Computed values

DFT (LDA) gives hexagonal ordered Si1.5Ge0.5C [P63mc] (remark: doubtful: it includes the strain energy of another functional's geometry) an E_f of 0.18 eV atom⁻¹.
PET-OMAD-S (machine-learned potential) gives a sheet of BiSbTe3 (+0.8% biaxial strain in its plane) a strain energy E_s of 0.707 meV per atom and a mean in-plane 2D stress (positive = tensile) of 0.438 N/m.
DFT-PBEsol gives tetragonal LaYAl2O6 [I-42m] an electron band mass of 0.63 mₑ.
DFT-PBE gives orthorhombic Mg2Zn2TeSe3 [Fmm2] a K_0 of 47 GPa.
rSCAN gives Ge a K_0 of 72 GPa. When it is measured, the bulk modulus is 75.2 GPa (diamond, 300 K).
PBE0 predicts that monoclinic YLuCl6 [C2] (+1% uniaxial strain parallel to [100]) has a theoretical E_g^dir of 6.942 eV.
DFT-PBEsol predicts that orthorhombic MgPb [Pmma] (-1% uniaxial strain parallel to [010]) has a d_max from Mg to its first coordination shell of 3.867 angstrom.
MACE-MPA-0 (machine-learned potential) predicts that antifluorite Na2Se (-2% uniaxial strain parallel to [001]) has a mean atomic volume of 26.5 Å³/atom. In the lab, unstrained Na2Se (Fm-3m) shows a volume of 26.31 Å³/atom (diffraction).
DFT-PBEsol predicts that trigonal CsRbPb2Sn2O7 [P3] (+3% [1-100] uniaxial strain, lateral dimensions fixed) (remark: doubtful: the cells may differ in a second way, such as a distortion that only some of them made, so their differences needn't come from the stated change) has an average distance from each atom to its closest neighbor of 2.165 angstrom, a minimum first-shell coordination distance d_min of Sn of 1.957 angstrom and a d_max from Sn to its first coordination shell of 1.981 angstrom.
DFT-PBEsol predicts that trigonal Pb3Si5C4 [P3m1] has an E_f of 0.72 eV atom⁻¹.
DFT (r2SCAN) predicts that triclinic NaFe4V3O12 [P-1] has a largest single-site spin moment (m_max) of 4.080 μB.
DFT-PBE predicts that cubic SrSnO3 (-2% uniaxial strain parallel to [111]) has a mean atomic volume of 13.8 Å³/atom. In the lab, unstrained SrSnO3 (Pnma) shows a volume of 13.13 Å³/atom (diffraction).
DFT (r2SCAN) gives cubic GeTe [F-43m] (remark: doubtful: it includes the strain energy of another functional's geometry) an E_f of 0.28 eV atom⁻¹. In the lab, GeTe (R3m) shows a formation enthalpy of -0.169 eV/atom (298 K).
HSE06@PBE gives hexagonal Zr3Si3N8 [P-6] a theoretical band gap of 3.28 eV.
DFT-PBEsol predicts that rhombohedral ordered Ga0.5Al0.5P [R3m] (+2.4% shear deformation between [0001] and [1-100]) (remark: without LO-TO splitting) has a top zone-centre optical mode of 456 cm^-1.
PET-OMAD-S (machine-learned potential) predicts that Nb2SiN [P4/mmm] (+2.25% shear strain between [110] and [001]) has a strain energy E_s of 1.156 meV per atom and a τ_shear of 1.196 GPa.
PET-OMAD-S (machine-learned potential) predicts that orthorhombic InGaAsSb [Pmm2] (-1.2% uniaxial strain parallel to [100]) has a mean atomic volume of 28.2 Å³/atom.
DFT-PBE predicts that rhombohedral Ni4In7Sb [R3m] has a density of states N(E) averaged over approximately E_F ± 0.4 eV of 0.452 states/eV per atom.
hybrid DFT (HSE06) predicts that trigonal HgSe [P3221] has a theoretical band gap of 1.80 eV. As measured, HgSe (F-43m) has a band gap of 0.0 eV (zero-gap material).
DFT (r2SCAN) gives diamond cubic Sn (remark: without LO-TO splitting) a top zone-centre optical mode of 190 cm^-1. When Sn (diamond cubic (alpha-Sn), Fd-3m) is measured, the highest zone-centre phonon is 198 cm⁻¹ (film, 300 K, Raman spectroscopy).
rVV10 gives tetragonal MgCdPb2O4 [I4mm] (biaxial ε_∥ = +1.6%, (001) plane) a theoretical band gap of 0.19 eV.
DFT-PBE predicts that tetragonal CsHgBr3 [I4/mcm] (at a pressure of 0.5 GPa) has a relative enthalpy ΔH vs. the Pm-3m polymorph of -1.19 meV per atom.
DFT-PBE predicts that tetragonal TiRuO4 [P-421m] has a density of states N(E) averaged over approximately E_F ± 0.4 eV of 0.524 states/eV per atom, a modulus of rigidity (Hill average) of 96.04 GPa, a Hill Young's modulus E_H of 253.3 GPa, a single-crystal elastic constant C11 of 301.1 GPa, a single-crystal elastic constant C12 of 216.4 GPa and a single-crystal elastic constant C13 of 187.9 GPa.
DFT (r2SCAN) predicts that orthorhombic HfW2TiO8 [Pmmm] has an E_f of -2.68 eV atom⁻¹.